Simulation summary

| formula | symmetry | case | functional | volume [Å³ per atom] | expt. |
|---|---|---|---|---|---|
| triclinic PbLu₁₅W₇TcO₄₈ | P1, #1 | - | r2SCANh | 12 | - |
| Tm3Pd2In3 | P-62m | - | r²SCAN | 22 | - |
| Rb4Si5O12 | P-4 | - | r2SCAN+rVV10 | 16 | - |
| monoclinic ZnBeSnSiN₄ | Pc, #7 | - | r²SCAN | 11 | - |
| orthorhombic Mg₄PtF₁₂ | P2₁2₁2, #18 | - | r²SCAN | 12 | - |
| rhombohedral scandium monoselenide | R3m, #160 | - | r²SCAN | 20 | ScSe (Fm-3m): volume = 20.09 Å³/atom (diffraction) |
| trigonal ScTe₂ | P3̄m1, #164 | - | rev-vdW-DF2 | 30 | - |
| hexagonal MnNi₅Ge₃ | P6₃/mcm, #193 | - | r²SCAN | 12 | - |
| orthorhombic LiSrOF | Pnma, #62 | - | r²SCAN | 13 | - |
| monoclinic LaMgAl₃C₂N₂ | C2/m, #12 | - | r²SCAN | 13 | - |
| rhombohedral sodium hexafluoroscandate | R3̄, #148 | - | r2SCAN+rVV10 | 14 | Na3ScF6 (P21/c): volume = 13.20 Å³/atom (diffraction) |
| TiCuSi | Pnma | no spin | r²SCAN | 14 | - |